InGa2Al3P6 (P31m)
functional: DFT (PBE)
wavenumber of the lowest-lying optical phonon at the Brillouin zone centre (negative if imaginary): 96.62 cm⁻¹

zinc blende mercury(II) selenide
functional: DFT-LDA
speed of sound (longitudinal, polycrystalline): 3.054 km/s
vt (polycrystal): 1.344 km/s
Debye temperature from elastic constants: 148.5 K
measured: Debye temperature = 151 K (from elastic constants, 10 MHz pulse-echo elastic constants)

PtPdSe4 (P21/c), under uniaxial strain of +2% in the [001] direction, other dimensions fixed
functional: rev-vdW-DF2
mean nearest-neighbor separation: 2.457 Å
shortest Pt–neighbor distance in the first coordination shell: 2.468 Å
longest Pt bond length in the first coordination shell: 2.479 Å

BeZnSe2 (P3m1), +3% shear strain between [1-100] and [0001]
functional: PET-OMat-S (machine-learned potential)
ΔE vs. the undeformed cell: 1.901 meV atom⁻¹
τ: 0.980 GPa